First-principles data

* Fe(OH)Cl [I-4]: r2SCAN E_f -1.10 eV per atom
* Ba2FeMoO6 (barium iron molybdenum oxide) [P4/mmm]: r2SCAN atomic volume 13.2 Å^3/atom; vs experimental value: Ba2FeMoO6 (Fm-3m): volume = 13.13 Å³/atom (diffraction)
* CsCrF4 [C2/c]: r²SCAN+U+rVV10 atomic volume 19.1 Å^3/atom; vs experimental value: CsCrF4 (P-62m): volume = 17.28 Å³/atom (293 K, diffraction)
* ordered ThGe0.5Si0.5F8 [Pm]: r²SCAN+rVV10 magnetic moment per atom 0.00 μB/atom